At the rev-vdW-DF2 level, InAsSe [Pnma] shows an E_form of -0.29 eV per atom.

At the r2SCAN meta-GGA level, YScO2 [R-3m] shows a shear modulus of 57 GPa and a Young's modulus of 149 GPa.

At the r2SCAN meta-GGA level, the CoGe2 (110) surface [Fm-3m] (treated as non-magnetic) shows a γ_surf of 1.20 J m-2.

At the HSE06 hybrid DFT level, Ge3N4 [I-43d] shows an electron Fermi-surface complexity factor calculated with the HSE06 hybrid functional of 1, a smallest principal electron effective mass (HSE06) of 0.25 m_e, a HSE06 conduction-band effective mass in the heavy-mass direction of 0.25 m_e, a HSE06 minimum direct CB1–CB2 splitting near the CBM of 1.09 eV, an assured HSE06 conduction-band complexity factor of 1 and an assured conduction-band density of states effective mass at the HSE06 level of 0.24 m_e.

According to r2SCAN meta-GGA, SnHgAg2S4 [I-42m] (carriers: holes, per-atom: 0.05) has a superconducting T_c at 0.05 holes/atom (r2SCAN) of 0.0 K, a r2SCAN superconducting transition temperature from anisotropic theory with 0.05 holes per atom of 0.1 K, an e-ph coupling parameter for 0.05 doped holes per atom using the r²SCAN functional of 0.33 and a logarithmic average phonon frequency ω_log at 0.05 holes per atom in r2SCAN of 8.4 meV.

At the r2SCAN meta-GGA level, Rh2ZnO4 [Fd-3m] shows a direction-averaged CLTE at 300 K (full QHA with r2SCAN) of 5.3 ppm/°C and a fraction of the positive contribution to thermal expansion canceled by modes with negative Grüneisen parameters at 300 K (r2SCAN) of 3 %.

At the r2SCAN meta-GGA level, the Sn2In3Au3Pt2Zr5 (101) surface [Imm2] shows a γ_surf of 1.53 J m-2.

According to r2SCAN meta-GGA, Mg3W2Mo3N10 [P63/mmc] has a shear modulus of 212 GPa and a Young's modulus of 512 GPa.

At the r2SCAN meta-GGA level, NbCaO2F [Pbcm] shows an E_form of -3.32 eV per atom.

At the HSE06 hybrid DFT level, pyrite-type RuTe2 shows a calculated smallest valence-to-conduction band separation at the same k-point of 1.02 eV.

According to r2SCAN meta-GGA, AlTa3N4 [Pm-3m] has a mean atomic volume of 10.3 Å³/atom.

At the a search for other structures (r²SCAN, from learned potentials' guesses) level, Nd2Cd5S8 [P2/m] shows an energy above this phase of the most stable alternative polymorph from a structure search of -23 meV atom⁻¹.

At the G0W0@r²SCAN level, SnBiSr2O6 [P21/c] (start: r²SCAN) shows a G0W0 quasiparticle weight at the Fermi level (r2SCAN starting point) of 0.58, a G0W0 band narrowing at the Fermi level (r2SCAN starting point) of -13 % and an occupied bandwidth from G₀W₀ on top of r²SCAN of 1.08 eV.

At the the Boltzmann equation for a metal (r²SCAN, scaled by Ziman's formula, with PBEsol's spin-orbit correction) level, ReTaSc2C4 [P63/mmc] (spin-orbit: if heavy) shows a ρ_ph(77 K) from Ziman's formula (r2SCAN, with any SOC correction) of 3.19 μΩ cm.

According to r2SCAN meta-GGA, Ru2Ba7O12 [P21212] has a magnetic moment of 0.00 μB/atom.

At the r²SCAN+rVV10 level, PdS2 [P21/c] shows a calculated energy gap of 0.31 eV. Experimentally, PdS2 (Pbca) has a band gap of 0.8 eV (powder, upper end of quoted experimental range 0.7-0.8 eV).